formula	space group	case	functional	result	measured
Mo5TiN6	P-3m1	on the lattice of Hf5TiN6	r²SCAN+SOC	density of states within about 0.4 eV of the Fermi level 0.772 states/eV per atom	-
Ca2RuO4	Cmce	+1.5% uniaxial strain along [010]	DFT-PBEsol	density of states within about 0.4 eV of the Fermi level 0.421 states/eV per atom; spin polarisation near the Fermi level -9.79 %; largest spin moment on one atom 0.839 μB; energy relative to the unstrained cell 0.898 meV/atom; uniaxial stress, positive in tension 1.678 GPa	unstrained Ca2RuO4 (S-Pbca (insulating)): ordered moment = 1.3 μB (for Ru, neutron powder diffraction)